Task: estimate the PBE+U result for Tl6MnGe2F18 (#164).
Answer: maximum site-projected spin moment 2.970 Bohr magnetons

Q: What does WC give for Ba2LaRuO6 (#2) (+1% uniaxial strain along [100])?
A: The maximum site-projected spin moment is 1.861 Bohr magnetons.
Experimentally, unstrained Ba2LaRuO6 (P-1) has an ordered moment of 1.96 μB (powder, for Ru, neutron diffraction).

Task: estimate the HSE03 result for iron metagermanate (#15).
Answer: maximum site-projected spin moment 3.462 Bohr magnetons

Q: What does r2SCAN meta-GGA give for Na3B2V3O12 (#157)?
A: The maximum site-projected spin moment is 0.000 Bohr magnetons.

Q: What does PBE+U give for CaCr3Co4O12 (#204)?
A: The maximum site-projected spin moment is 3.010 Bohr magnetons.

Q: What does PBE+U give for Rb2Li3MnO4 (Ibam)?
A: The maximum site-projected spin moment is 3.710 Bohr magnetons.

Q: What does GGA-PBEsol give for manganese(II) selenide (#194) (+0.5% biaxial strain in the (10-10) plane)?
A: The maximum site-projected spin moment is 3.863 Bohr magnetons, the strain energy is 0.255 meV atom⁻¹ and the average of the two in-plane principal stresses (tension taken as positive) is 0.591 GPa.

Task: estimate the PBE+U result for Mg2FeV2O8 (#64).
Answer: maximum site-projected spin moment 3.720 Bohr magnetons

Q: What does r2SCAN meta-GGA give for Rb2K2Mn2O5 (#14)?
A: The maximum site-projected spin moment is 3.730 Bohr magnetons.

Q: What does GGA-PBE give for Sc2CrFeB4 (#59)?
A: The maximum site-projected spin moment is 0.000 Bohr magnetons.

Task: estimate the PBE+U result for Ba2GdInTe5 (Cmc21).
Answer: maximum site-projected spin moment 6.890 Bohr magnetons

Task: estimate the revTPSS result for 3R-cuprous chromite (remark: not the ground state).
Answer: maximum site-projected spin moment 2.804 Bohr magnetons
As measured, CuCrO2 (R-3m) has an ordered moment of 2.8 μB (single crystal, for Cr, 5 K, neutron diffraction).

Q: What does GGA-PBEsol give for karelianite (vanadium(III) oxide) (+4.5% shear strain between [0001] and [1-100])?
A: The maximum site-projected spin moment is 1.013 Bohr magnetons, the strain energy is 9.829 meV atom⁻¹ and the τ_shear is 7.328 GPa.
Measurements on unstrained V2O3 (R-3c) find an ordered moment of 1.2 μB (for V).

Task: estimate the PBE+U result for CdMnSi2O6 (C2/c).
Answer: maximum site-projected spin moment 4.610 Bohr magnetons

Q: What does HSE03 give for La2RuMnO6 (#225)?
A: The maximum site-projected spin moment is 2.424 Bohr magnetons.

Task: estimate the GGA-PBE result for CuFeTa2O7 (#5).
Answer: maximum site-projected spin moment 3.623 Bohr magnetons